Formula & Space group & Case & Theory & Remark & Result & measured \\
\hline
rhombohedral Ca4N2HCl & R-3m, #166 & - & DFT-PBEsol & - & Hill shear modulus 41.27 GPa; Young's modulus (Voigt–Reuss–Hill average) 100.5 GPa; c11 138.1 GPa; c12 37.07 GPa; c13 26.11 GPa & - \\
tetragonal Pb6CdTe7 & I4/mmm, #139 & - & DFT-PBEsol & - & formation energy -0.35 eV/atom & - \\
tetragonal Rb2ZnGeSe4 & I-42m, #121 & - & BEEF-vdW & - & c33 69.56 GPa; c44 7.91 GPa; VRH Poisson's ratio 0.256; polycrystalline longitudinal sound velocity 2.819 km/s; isotropic aggregate VS 1.615 km/s; Debye temperature ΘD from the average sound velocity 170.9 K & - \\
tetragonal Zr2AgCd & P4/mmm, #123 & using the Zr2AgZn cell parameters & LDA (VWN) & - & ⟨vF⟩ 3.601 10⁵ m/s & - \\
tetragonal Zr2TiCu & P42/mmc, #131 & - & PET-MAD-S 1.6 (machine-learned potential) & - & lowest optical phonon frequency at Γ (imaginary shown as negative) 91.96 1/cm & - \\
triclinic Y2Se2S & P-1, #2 & - & DFT-PBEsol & - & B0 47 GPa & - \\
rhombohedral NiRhF6 & R-3, #148 & - & DFT (LDA) & - & average DOS within approximately ±0.2 eV of the Fermi level 0.867 states/eV per atom; spin polarisation near the Fermi level -42.78 %; highest spin moment of any atom 1.664 μ_B & - \\
orthorhombic La2Co8AlGa & Immm, #71 & - & SevenNet-l3i5 (machine-learned potential) & doubtful: it relaxed to a cell whose proportions differ from the given one's by over 8% & isotropic aggregate VS 2.231 km/s; Debye temperature ΘD from the average sound velocity 303.4 K & - \\
tetragonal CoPdCu2N & P4/mmm, #123 & (001) in-plane biaxial strain of -1.5% & PET-OMat-S (machine-learned potential) & - & energy difference ΔE with respect to the unstrained lattice 4.345 meV atom⁻¹; average in-plane normal stress (+ tensile, − compressive) -4.191 GPa & - \\
orthorhombic tungsten phosphide & - & +1% strain applied along the [100] axis & DFT-PBEsol & - & e-ph coupling constant 0.437; electronic mean free path at room temperature 4.885 nm & unstrained WP (Pnma): electron–phonon coupling constant 0.453 (single crystal, by McMillan's formula, McMillan formula) \\
stannite-type CuMn2InSe4 & I-42m, #121 & (001) in-plane biaxial strain of -2.25% & SevenNet-0 (machine-learned potential) & - & energy difference ΔE with respect to the unstrained lattice 3.134 meV atom⁻¹; average in-plane normal stress (+ tensile, − compressive) -0.915 GPa & - \\
Cd2Ge2BiAs3 & C2 & - & DFT-r2SCAN & - & lowest optical phonon frequency at Γ (imaginary shown as negative) 35.70 1/cm & - \\
tetragonal SrAlPt2Sn & I-4m2, #119 & - & DFT-r2SCAN & - & 300 K lattice-scattering resistivity in the basal plane 11.84 uOhm cm; phonon-induced electrical resistivity in the c direction at room temperature 30.58 uOhm cm; e-ph coupling constant 0.422; electronic mean free path at room temperature 8.843 nm & - \\
trigonal Zr2SSeTe2 & P3m1, #156 & - & vdW-DF3-opt2 & - & formation energy -1.22 eV/atom & - \\
orthorhombic Ba4Li3AgAs4 & Imm2, #44 & - & DFT-r2SCAN & - & ρ_calc 4.929 g/cm^3; avg. NN distance rNN 2.924 Å; lattice constant a 4.625 Å; lattice constant b 17.79 Å; length of lattice vector c 8.004 Å; ⟨d⟩ from the As site to its 3 NNs 2.669 Å & - \\
tetragonal Ga6AlAs7 & I-4m2, #119 & - & PET-OMat-S (machine-learned potential) & - & mean atomic volume 23.8 Å3/atom & - \\
rhombohedral Sc4Pt3 & R-3m, #166 & - & SevenNet-l3i5 (machine-learned potential) & without LO-TO splitting & maximum zone-center phonon frequency (no LO-TO splitting) 226 1/cm & - \\
trigonal TaCr2SiC4 & P3m1, #156 & external pressure of 4.5 GPa & DFT-HSE06 & - & average DOS within approximately ±0.2 eV of the Fermi level 0.234 states/eV per atom; spin polarisation near the Fermi level -25.53 %; highest spin moment of any atom 2.140 μ_B & - \\
orthorhombic HfIrSi2 & Pmn21, #31 & - & r2SCAN+rVV10 & - & calculated electronic band gap 0.00 eV & - \\
tetragonal ZrAu & P4/nmm, #129 & - & DFT-HSE06 & - & calculated electronic band gap 0.00 eV & - \\
tetragonal Ta3HfW2 & P4/mmm, #123 & - & DFT-PBEsol & - & mean atomic volume 17.5 Å3/atom & - \\
rhombohedral zirconium ditelluride & R-3m, #166 & - & HSE06+D3(BJ) & - & mean atomic volume 28.4 Å3/atom & - \\
tetragonal AgHg2AlTe4 & I-42m, #121 & - & DFT-PBEsol & doubtful: the gap is so narrow that the bands may be crossed or inverted & calculated electronic band gap 0.13 eV & - \\
hexagonal Ta2WReP4 & P-6m2, #187 & - & DFT-PBEsol & without LO-TO splitting & maximum zone-center phonon frequency (no LO-TO splitting) 441 1/cm & - \\